* Ni4S5F3 (Imm2): PBE magnetic moment per atom 0.25 Bohr magnetons per atom
* FeCoNi (P3m1), +1.5% uniaxial strain along [0001]: r2SCAN magnetic moment per atom 1.75 Bohr magnetons per atom [experiment: unstrained Fe0.333Co0.333Ni0.333 (alloy, Fm-3m): saturation moment per atom = 1.702 μB (5 K, SQUID magnetometry)]